Calculations on the (11-20) surface of InAlSb2 (P3m1) (4.5 Å film) with WC yield an EA of 3.76 eV.

With r2SCAN+D4, we obtain for a sheet of Ga2TeSe (P-3m1) (3 layers) (remark: doubtful) an EA of 4.08 eV.

With PBE, we obtain for a (10-10) slab of β-KBiS₂ (4.8 Å film) an EA of 3.56 eV.

With PBEsol, we obtain for the (11-20) surface of CdZn3O4 (P3m1) (4.9 Å film) an EA of 4.61 eV.

Calculations on a sheet of Sn2PtS3Se3 (Cm) (2 layers) with PBE (remark: doubtful) yield an EA of 4.69 eV.

With HSE06@PBE, we obtain for the (110) surface of NaAlAsI (Fmmm) (8.8 Å film) an EA of 3.47 eV.

Calculations on a (001) slab of ordered Ge₀.₅Si₀.₅O₂ (P2₁/c) (9.4 Å film) with HSE06@PBE yield an EA of 4.06 eV.

Calculations on a thin (110)-oriented layer of CuZnO₂ (about 8 Å thick ({110} on the underlying tetragonal axes)) with PBEsol yield an EA of 4.72 eV.

Calculations on a (100) slab of ordered Hf₀.₅Zr₀.₅O₂ (Cmmm) (13.7 Å film) with PBEsol yield an EA of 3.73 eV.

Calculations on a (110) slab of cubic GaN (6.4 Å film) with r2SCAN yield an EA of 4.16 eV. Measurements on GaN (P63mc) find an electron affinity of 4.1 eV (n-type).

With LDA, we obtain for a (010) slab of Cd₂Hg₃ZnTe₆ (Cm) (20.2 Å film) an EA of 4.55 eV.

With LDA, we obtain for a freestanding sheet of HfSSe (C2/m) (3 layers) an EA of 5.42 eV.

With PBE0@PBE, we obtain for a (110) slab of zircon-type BNbO₄ (6.7 Å film) an EA of 4.06 eV.

Calculations on a (11-20) slab of ordered In₀.₅Al₀.₅N (P3m1) (6.6 Å film) with LDA yield an EA of 4.52 eV.

With LDA, we obtain for a freestanding sheet of MnCl₃ (P3₂12) (2 layers) (remark: not the ground state) an EA of 6.53 eV.

Calculations on a neutral Sn-on-Se antisite (site 3 of 4) in a sheet of Sn2GeS2Se4 (27-atom cell) with HSE06 (remark: doubtful) yield an EA of 4.56 eV.

Calculations on a (11-20) slab of RbScO₂ (P6₃/mmc) (8.2 Å film) with r2SCAN yield an EA of 0.63 eV.

Calculations on a (0001) slab of alpha-quartz SiO₂ (P3₁21) (9.1 Å film) with PBE0@PBE yield an EA of 3.74 eV. In the lab, SiO2 (phase not stated) shows an electron affinity of 0.9 eV.

Calculations on a sheet of 1T-PtSe2 (P-3m1) (1 layer) with PBE yield an EA of 4.16 eV.

With LDA, we obtain for the (110) surface of zinc-blende AlAs (F-43m) (12.2 Å film) an EA of 4.60 eV. In the lab, AlAs (F-43m) shows an electron affinity of 3.5 eV (approximate value).

With PBE+D3(BJ), we obtain for a freestanding sheet of SnSSe (P-3m1) (3 layers) (remark: doubtful) an EA of 5.42 eV.

Calculations on a (11-20) slab of ordered Si₀.₂₅Ge₀.₇₅ (R3m) (8.0 Å film, hydrogen-capped) with PBE yield an EA of 3.43 eV.

With PBEsol, we obtain for a freestanding sheet of BiOCl an EA of 4.64 eV.

Calculations on the (110) surface of YSc2N3 (I4/mmm) (4.6 Å film) with PBE yield an EA of 2.51 eV.

With LDA, we obtain for the (110) surface of rutile HfO2 (P42/mnm) (6.8 Å film) an EA of 3.94 eV. When HfO2 (phase not stated) is measured, the electron affinity is 2.5 eV.

Calculations on a (001) slab of rock-salt LiBr (Fm-3m) (16.2 Å film) with revPBE+D3(BJ) yield an EA of 1.48 eV.

Calculations on a freestanding sheet of CdCl₂ (R-3m) (1 layer) with HSE06@PBE yield an EA of 3.61 eV.

With HSE06@PBE, we obtain for a freestanding sheet of beta-InSe (2 layers) an EA of 4.37 eV. As measured, InSe (layered, R3m) has an electron affinity of 4.45 eV (few layers).

With PBE, we obtain for a (010) slab of Mg₂SnS₃ (Immm) (8.2 Å film) an EA of 3.45 eV.

With HSE06@PBE, we obtain for a (100) slab of Ga₃PAs₂ (Imm2) (7.9 Å film) an EA of 3.75 eV.

With r2SCAN, we obtain for a (001) slab of rock-salt PbS (Fm-3m) (14.6 Å film) an EA of 3.31 eV. In the lab, PbS (Fm-3m) shows an electron affinity of 4.6 eV (300 K).

With PBE, we obtain for a (110) slab of γ-CuBr (10.1 Å film) an EA of 4.00 eV.